| formula | symmetry | case | functional | result | measured |
|---|---|---|---|---|---|
| MgHg2 | I4/mmm | compare: mixture | LDA | DFT-LDA atomic volume 20.23 A^3/atom; E_f (LDA) -0.247 eV/atom | volume 21.60 Å³/atom (diffraction), formation enthalpy -60.5 kJ/mol (298 K, Knudsen effusion mass spectrometry) |
| Hf2Pd3 | P4/mmm | compare: mixture | LDA | DFT-LDA atomic volume 17.19 A^3/atom; E_f (LDA) -0.680 eV/atom | - |
| YTiB4 | P6/mmm | compare: mixture | LDA | DFT-LDA atomic volume 9.72 A^3/atom; E_f (LDA) -0.873 eV/atom | - |
| RbBiTi2O6 | R3m | compare: mixture | LDA | DFT-LDA atomic volume 12.16 A^3/atom; E_f (LDA) -2.708 eV/atom | - |
| CoTiO2(OH)3 | P1 | compare: mixture | LDA | DFT-LDA atomic volume 8.08 A^3/atom; E_f (LDA) -1.899 eV/atom | - |
| LuCuSe2 | P21/c | compare: mixture | LDA | DFT-LDA atomic volume 18.93 A^3/atom; E_f (LDA) -1.164 eV/atom | - |
| Sc4Ir7Si6 | Im-3m | compare: elements | LDA | DFT-LDA atomic volume 14.66 A^3/atom; E_f (LDA) -1.112 eV/atom | - |
| SrCuBi | P63/mmc | compare: mixture | LDA | DFT-LDA atomic volume 25.66 A^3/atom; E_f (LDA) -0.563 eV/atom | - |
| BaBiAlS4 | P21/c | compare: mixture | LDA | DFT-LDA atomic volume 24.21 A^3/atom; E_f (LDA) -1.217 eV/atom | - |
| MgGaBO4 | I-4 | compare: elements | LDA | DFT-LDA atomic volume 10.24 A^3/atom; E_f (LDA) -2.646 eV/atom | - |
| Li2CuRe3O12 | P-1 | compare: mixture | LDA | DFT-LDA atomic volume 31.19 A^3/atom; E_f (LDA) -1.827 eV/atom | - |
| ordered CuTe0.5S1.5 | Cm | compare: mixture | LDA | DFT-LDA atomic volume 18.27 A^3/atom; E_f (LDA) -0.139 eV/atom | - |
| BeAl2O4 | Fd-3m | compare: structure | LDA | DFT-LDA atomic volume 7.93 A^3/atom; E_f (LDA) -3.287 eV/atom | BeAl2O4 (Pnma): volume 8.16 Å³/atom (diffraction), formation enthalpy -2301 kJ/mol (298 K, Kubaschewski's thermochemical tables) |
| ZrCuSi2 | P4/nmm | compare: mixture | LDA | DFT-LDA atomic volume 14.80 A^3/atom; E_f (LDA) -0.615 eV/atom | - |
| CsPbAsO4 | Pnma | compare: structure | LDA | DFT-LDA atomic volume 16.71 A^3/atom; E_f (LDA) -1.693 eV/atom | - |
| MoPt2 | Immm | compare: mixture | LDA | DFT-LDA atomic volume 14.61 A^3/atom; E_f (LDA) -0.416 eV/atom | volume 14.77 Å³/atom (diffraction) |
| ThIrGe | Pnma | compare: mixture | LDA | DFT-LDA atomic volume 19.58 A^3/atom; E_f (LDA) -0.909 eV/atom | - |
| Al3B2P3O12(PO4)2 | I-4 | compare: mixture | LDA | DFT-LDA atomic volume 12.43 A^3/atom; E_f (LDA) -2.800 eV/atom | - |
| ScCo2B2 | I4/mmm | compare: mixture | LDA | DFT-LDA atomic volume 9.64 A^3/atom; E_f (LDA) -0.724 eV/atom | - |
| C15 LaPt2 | Fd-3m | compare: elements | LDA | DFT-LDA atomic volume 18.98 A^3/atom; E_f (LDA) -1.090 eV/atom | volume 19.58 Å³/atom (diffraction) |
| YPt4Cd | F-43m | compare: elements | LDA | DFT-LDA atomic volume 17.28 A^3/atom; E_f (LDA) -0.813 eV/atom | - |
| Ta7Ni7B2P5 | Amm2 | compare: mixture | LDA | DFT-LDA atomic volume 11.85 A^3/atom; E_f (LDA) -0.807 eV/atom | - |
| magnesium tantalate | P42/mnm | compare: structure | LDA | DFT-LDA atomic volume 11.09 A^3/atom; E_f (LDA) -3.200 eV/atom | volume 11.38 Å³/atom (diffraction) |
| Ti2FeRh5B2 | P4/mbm | compare: mixture | LDA | DFT-LDA atomic volume 12.00 A^3/atom; E_f (LDA) -0.556 eV/atom; maximum local magnetic moment (LDA) 2.93 μB | - |